Calculated properties

LiAgAlGaS₄ in I4̄
functional: PBEsol
computed band gap: 1.75 eV

caesium niobate in P4mm
functional: rSCAN
computed band gap: 2.05 eV

ordered Zn₂Sn₀.₂₅Ge₀.₇₅O₄ in Cm
functional: HSE06
computed band gap: 2.65 eV

SrTaN2 in R-3m, on the lattice of CaTaN2
functional: r2SCAN+D3(BJ)
computed band gap: 0.00 eV

Fe2CoPt3 in P2/m
functional: HSE06
computed band gap: 0.00 eV

K₄H₂ClBr in P2/m, at 8 GPa
functional: HSE06
computed band gap: 5.48 eV

MgRuO₄Cl in C2/m
functional: rev-vdW-DF2
computed band gap: 0.00 eV

Na₂CdSTe in P3m1, shear strain of +2.25% between the [11̄00] and [0001] directions
functional: PBEsol
computed band gap: 1.31 eV

MgZn3S2Te2 in C2, -0.8% uniaxial strain along [100]
functional: evGW0@r2SCAN
computed band gap: 3.06 eV

VHfCN in I4₁md
functional: PBEsol+DMFT
computed band gap: 0.00 eV

Pb4Sn2SeTe5 in P3m1
functional: HSE06
computed band gap: 0.66 eV

BaCuScSe3 in P21/m
functional: HSE06
computed band gap: 1.22 eV

ScSb₃STe₅ in R3m
functional: optB88-vdW
computed band gap: 0.21 eV

wurtzite beryllium selenide in P6₃mc, shear strain of +3% between the [11̄00] and [112̄0] directions
functional: evGW0@r2SCAN
computed band gap: 4.42 eV
observed: unstrained BeSe (F-43m): band gap 4.2 eV

Ba₂SH₂ in I4/mmm
functional: MS2
computed band gap: 2.62 eV

TlZnInCl6 in P312
functional: HSE06
computed band gap: 4.47 eV

AgHg₂InTeSe₃ in Cm
functional: LDA
computed band gap: 0.00 eV

BaCd₂Sb in P4mm, in the unit cell of BaIn₂Sb
functional: HISS
computed band gap: 0.00 eV

Cd₂Sc₃InO₈ in R3̄m
functional: revM11
computed band gap: 9.57 eV

PbGe₇ in I4̄2m
functional: HSEsol
computed band gap: 0.00 eV

Ti3TaAl2C2 in P3m1
functional: vdW-DF-cx
computed band gap: 0.00 eV

ordered Zn₀.₅Cd₀.₂₅Hg₀.₂₅S₀.₇₅Se₀.₂₅ in Amm2
functional: revTPSS
computed band gap: 0.71 eV

CdAsO₂Cl in P2₁/m
functional: HSE06
computed band gap: 3.75 eV

BeZn₃S₄ in P4̄3m
functional: DD-RSH-CAM
computed band gap: 4.66 eV

Zr₇Au in P4/mmm, in the unit cell of Nb₇Au
functional: HSE06
computed band gap: 0.00 eV

ordered SrSi₀.₅Ge₀.₅N₂ in I4̄
functional: DD-r2SCANH
computed band gap: 5.44 eV

TiNbMoCo in F4̄3m
functional: HSE06
computed band gap: 0.00 eV

MnWPt₁₀ in C2/m
functional: vdW-DF-cx
remark: not the ground state
computed band gap: 0.00 eV

1T-vanadium(IV) selenide, shear strain of +3% between the [11̄00] and [112̄0] directions
functional: HSE06+D3(BJ)
computed band gap: 0.00 eV

TiRu₇ in Fmm2
functional: r²SCAN
computed band gap: 0.00 eV

CaBiO₂I in I4mm, in the unit cell of PbBiO₂I
functional: rMGGAC
computed band gap: 2.56 eV

Li₂TiTeO₆ in R3
functional: SCAN+rVV10
computed band gap: 3.31 eV
observed: Li2TiTeO6 (Pnn2): band gap 3.67 eV